DFT results

We ran DFT-PBEsol on MnCdAl₄O₈ [F4̄3m] and found that its average volume per atom is 10.2 Å^3/atom.

We ran rev-vdW-DF2 on SnHgS2 [P-3m1] and found that its average volume per atom is 26.5 Å^3/atom.

We ran DFT-PBEsol on Mg₂Pd₅Ag₃Au₂ [Cm] and found that its average volume per atom is 15.7 Å^3/atom.

We ran DFT-r2SCAN on CeS₂ [P4/nmm] and found that its average volume per atom is 21.3 Å^3/atom. Experimentally, CeS2 (Pnma) has a volume of 22.42 Å³/atom (diffraction).

We ran DFT-r2SCAN on WNi2 [Immm] and found that its average volume per atom is 12.1 Å^3/atom.

When In2Al2BP5 [Cm] is calculated with PET-OMat-S+D3(BJ) (machine-learned potential), the average volume per atom is 20.0 Å^3/atom.

We ran SevenNet-l3i5 (machine-learned potential) on Cu₈Zn₄Al₇Ga [Fmm2] and found that its average volume per atom is 14.8 Å^3/atom.

We ran PET-OMat-S+D3(BJ) (machine-learned potential) on WMoSSe₃ [Pm] and found that its average volume per atom is 19.3 Å^3/atom.

When KFeCl3 [C2/m] is calculated with SevenNet-0 (machine-learned potential), the average volume per atom is 28.7 Å^3/atom. In the lab, KFeCl3 (Pnma) shows a volume of 23.71 Å³/atom (diffraction).

When Fe₆Ga [C2/m] is calculated with PET-OMat-S (machine-learned potential), the average volume per atom is 11.7 Å^3/atom.

When Y₇Pd₂Se₂ [Imm2] is calculated with DFT-PBEsol, the average volume per atom is 24.6 Å^3/atom.

When Co3Pd3HfGe4 [Pm] is calculated with DFT-HSE06, the average volume per atom is 14.2 Å^3/atom.

When Ca₂CuFeO₃S [P4/nmm] is calculated with DFT-r2SCAN, the average volume per atom is 13.5 Å^3/atom.

When Ca₂Pd₂Ga [C2/c] is calculated with DFT-r2SCAN, the average volume per atom is 21.3 Å^3/atom.

When Se₈Te₃O [C2] is calculated with r2SCAN+rVV10 (remark: doubtful: it relaxed to a cell whose proportions differ from the given one's by over 8%), the average volume per atom is 28.6 Å^3/atom.

We ran r2SCAN+D3(BJ) on Al2Mo3W2 [R-3m] and found that its average volume per atom is 15.3 Å^3/atom.

We ran DFT-PBEsol on Sr₂PbZr₃F₁₈ [Immm] and found that its average volume per atom is 21.7 Å^3/atom.

We ran DFT-r2SCAN on CoPtNi₂Al₂ [P4mm] and found that its average volume per atom is 12.2 Å^3/atom.

When Cu₂RhTi₂Al [I4/mmm] is calculated with MACE-MPA-0 (machine-learned potential), the average volume per atom is 14.2 Å^3/atom.

We ran MACE-MPA-0 (machine-learned potential) on Hf₅TiCo₄Li₆ [Amm2] and found that its average volume per atom is 16.6 Å^3/atom.

When ordered Mo₀.₇₅W₀.₂₅O₃ [Cm] is calculated with rev-vdW-DF2, the average volume per atom is 12.7 Å^3/atom.

When GaAlAsSb [Cm] is calculated with DFT-PBEsol, the average volume per atom is 20.4 Å^3/atom.

When Cs2Ag2CrTe4 [C2/m] is calculated with SevenNet-0 (machine-learned potential), the average volume per atom is 33.5 Å^3/atom.

We ran DFT-r2SCAN on Hf₂TiMoSi₂ [P2₁/m] and found that its average volume per atom is 16.8 Å^3/atom.

When SrLaScSnO₆ [R3] is calculated with MACE-MPA-0 (machine-learned potential), the average volume per atom is 13.7 Å^3/atom.

We ran DFT-PBEsol on ordered PbS₀.₅Se₀.₅ [Fmmm] and found that its average volume per atom is 27.0 Å^3/atom.

We ran r2SCAN+SOC on ordered W₀.₄Mo₀.₆ [I4/mmm] and found that its average volume per atom is 15.7 Å^3/atom.

When NbVB₂ [I4₁md] is calculated with DFT-HSE06, the average volume per atom is 10.1 Å^3/atom.

We ran DFT-r2SCAN on AgZnGaTe3 [P1] and found that its average volume per atom is 30.0 Å^3/atom.

When Mg₂PbS₃ [P3̄m1] is calculated with PET-OMat-S (machine-learned potential), the average volume per atom is 20.8 Å^3/atom.

When Ta₃V₃Nb [R3̄] is calculated with DFT-HSE06 (remark: doubtful: it relaxed to a cell whose proportions differ from the given one's by over 8%), the average volume per atom is 16.0 Å^3/atom.

We ran DFT-PBEsol on Y₂Sc₈AlGaN₁₂ [Cm] (remark: doubtful: it relaxed to a cell whose proportions differ from the given one's by over 8%) and found that its average volume per atom is 11.3 Å^3/atom.